Computed values

SnS:Na (N_Na = 10^19.2 cm⁻³, T_growth = 500 °C, anion share = 0.9) / HSE (33% exact exchange) defect energies in mass action / log10 of the hole concentration in cm⁻³: 19.29 / common logarithm of the compensating charge per cubic centimetre: 14.49 / log10 of the solid solubility limit in atoms/cm³: 19.80 / dopant chemical potential relative to saturation: -0.184 eV
Rh2Ga3 [P-3m1] / DFT (PBE) / formation energy: -0.5 eV per atom
Li2PtSn [F-43m] / DFT (PBE) / cell volume per atom: 16 Å³ per atom
ScGaO2(OH)2 [Pm] / DFT (r2SCAN) / formation energy: -2.2 eV per atom
Nb2MoO6(SeO3)2(001) surface [C2] / HSE06, with the vacuum from r²SCAN+rVV10 / HSE06 ionization potential: 9.35 eV / depth of the HSE06 conduction band edge below the vacuum level at the most stable surface: 6.02 eV
Y2NiCu [Pm-3m] / DFT (r2SCAN) / cell volume per atom: 20 Å³ per atom
CoSbS [P21/c] / r²SCAN+rVV10 / formation energy: -0.4 eV per atom
Cu3Ga2Al3 [R3m] / DFT (r2SCAN) / crystallographic density Dx: 5.69 g/cm³ / energy of cohesion: 3.68 eV per atom / electronic density of states at the Fermi level N(EF): 0.20 per eV per atom
hexagonal SrNiO3 [P63/mmc] / r²SCAN+U / calculated minimum vertical gap between the valence and conduction bands: 1.94 eV
Sc2RhGa [Fm-3m] / DFT (r2SCAN) / calculated E_gap: 0.0 eV
Pd3BiH [Pm-3m] / r²SCAN+rVV10 / formation energy: -0.2 eV per atom
SmTiO3Cl [C2/m] / DFT (r2SCAN) / crystallographic density Dx: 5.01 g/cm³ / E_compound − E_competing phases: -8 meV/atom
SrPt2Ge2(103) surface [I4/mmm] / DFT (PBE) / E_vac − EF: 3.7 eV
Cu3I2Br [Imm2] / DFT (r2SCAN) / crystallographic density Dx: 5.64 g/cm³ / E_compound − E_competing phases: 36 meV/atom / energy of cohesion: 2.82 eV per atom
ScInSn [I41/amd] / DFT (PBE) / magnetization M: 0.0 μ_B/atom
6-nm-thick Ba-doped Al6Ga16In14N36 / drift-diffusion with HSE06 capture coefficients and radiative matrix elements / log₁₀ η_int at 10 A/cm²: -0.267 %
LaPtGeSi2 [P4/nmm] / DFT (r2SCAN) / formation energy: -0.8 eV per atom
BaThO3 [Pnma] / r²SCAN+rVV10 / cell volume per atom: 18 Å³ per atom [measured: BaThO3 (Pm-3m): volume = 17.98 Å³/atom (diffraction)]
D024 ZrPd3, H(i) center / DFT (r2SCAN) / E_bind (single H interstitial): -0.47 eV / effective volume of one added hydrogen atom: 4.2 Å^3 / net cell magnetic moment change ΔM for one added H atom: 0.00 Bohr magnetons
ZrZn2Al(110) surface [P4/mmm] / DFT (r2SCAN) / E_vac − EF: 4.1 eV
Ba2NiSn3 [Pmmn] / DFT (PBE) / cell volume per atom: 31 Å³ per atom
Cs3BeF5 [I4/mcm] / DFT (r2SCAN) / crystallographic density Dx: 4.53 g/cm³ / E_compound − E_competing phases: -1 meV/atom / energy of cohesion: 4.35 eV per atom
CsTaSe3 [Cmc21] / hybrid DFT (HSE06) / calculated E_gap: 0.7 eV
Cu3Pd/Cu(111) (ε = +1.5%, T = 400 °C, p = 100 Pa) / RPBE (remark: counted from water less hydrogen) / energy of adsorbed oxygen: 1.12 eV
Ti5Ga3 [P63/mcm], interstitial He / DFT (r2SCAN) / E_bind (single He interstitial): -1.97 eV / effective volume of one added helium atom: 6.6 Å^3 / net cell magnetic moment change ΔM for one added He atom: -1.64 Bohr magnetons
AlSiS3 [R-3], V(Si) (q = 0) center / DFT (r2SCAN) / vacancy-induced Δμ_tot: 0.00 Bohr magnetons
InAs: the InAs(110) surface with 1 O and 1 Si added, structure 1be252 / PBEsol / total energy change from the initial state: -0.72 eV
Th5Sn3 [P63/mcm], (10-10) surface / DFT (PBE) / surface energy: 1.1 J m⁻²
Ca2LaVO6 [Cmc21] / DFT (r2SCAN) / formation energy: -3.3 eV per atom
RuB(10-12) surface [P63/mmc] / DFT (PBE) / E_vac − EF: 4.8 eV
Li2B3N3Te [P321] / r²SCAN+rVV10 / crystallographic density Dx: 2.82 g/cm³ / E_compound − E_competing phases: 81 meV/atom / energy of cohesion: 5.59 eV per atom
SrV2Al20 [Fd-3m] / DFT (r2SCAN) / magnetization M: 0.0 μ_B/atom